DFT results

Q: What does r2SCAN give for a two-dimensional crystal of ReTeSe?
A: The theoretical band gap is 0.00 eV.

Task: estimate the WC result for SnSiC2 (No. 156).
Answer: electron effective mass 0.33 m_e

Q: What does PBE give for Ru2RhPt (No. 10) (P = 5 GPa)?
A: The volume is 14.1 Å³/atom.

Task: estimate the PBEsol result for δ-NbN (P = 3 GPa).
Answer: lattice constant a 4.359 Å, density 8.576 g/cm³, mean distance to the nearest neighbour 2.179 Å, shortest distance from N to its first shell of neighbours 2.179 Å, longest distance from N to its first shell of neighbours 2.179 Å and change in volume -0.873 %
Experimentally, NbN (fcc, Fm-3m) at ambient pressure has a = 4.4 Å and a density of 8.4 g/cm³ (298 K).

Task: estimate the GW (G0W0@PBE) result for CdZnO2 (No. 156) (+2% equibiaxial strain in (0001)).
Answer: theoretical smallest direct gap 0.598 eV

Task: estimate the LDA result for B6AsSb5 (No. 156).
Answer: elastic constant C33 267.6 GPa, elastic constant C44 83.72 GPa, Poisson's ratio (Hill average) 0.183, Vickers hardness (empirical estimate) 13.95 GPa, longitudinal speed of sound in a polycrystal 6.237 km/s and transverse speed of sound in a polycrystal 3.886 km/s

Q: What does PBEsol give for ZnV2O6 (C2)?
A: The volume is 13.0 Å³/atom.
Measurements on it find a volume of 11.07 Å³/atom (diffraction).

Q: What does PBE give for YInN2 (No. 123) (+2% [110] uniaxial strain, lateral dimensions fixed)?
A: The energy relative to the unstrained cell is 3.928 meV/atom and the uniaxial stress, positive in tension is 4.783 GPa.

Task: estimate the PBE result for PtNiAl3 (No. 156) (-1.6% [1-100] uniaxial strain).
Answer: volume 15.0 Å³/atom

Task: estimate the SevenNet-l3i5 (machine-learned potential) result for Mn2CoNi (No. 10).
Answer: volume 10.5 Å³/atom

Task: estimate the PET-OMAD-S+D3(BJ) (machine-learned potential) result for a two-dimensional crystal of PtTe2.
Answer: mean in-plane Young's modulus of the sheet 39.77 N/m

Q: What does RPBE give for AgAl (Pmmn) (-1.2% biaxial strain in the (010) plane) (remark: doubtful)?
A: The energy relative to the unstrained cell is 1.650 meV/atom.

Q: What does PW91 give for fcc Ir?
A: The bulk modulus is 345 GPa.
In experiments on it, the bulk modulus is 373 GPa (fcc, 298 K, from elastic constants).

Q: What does rigid-ion Morse (force field) give for Si2GeO6 (No. 21) (-1.6% equibiaxial strain in (001))?
A: The energy relative to the unstrained cell is 3.159 meV/atom and the mean in-plane stress, positive in tension is -2.138 GPa.

Task: estimate the PBEsol result for HfNb2TiO8 (No. 25) (remark: doubtful).
Answer: density of states within about 0.4 eV of the Fermi level 0.562 states/eV per atom and spin polarisation near the Fermi level 21.12 %

Task: estimate the GFN1-xTB (tight binding) result for AlB3N4 (No. 38) (P = 0.5 GPa) (remark: doubtful: it relaxed to a cell whose proportions differ from the given one's by over 8%).
Answer: volume 11.6 Å³/atom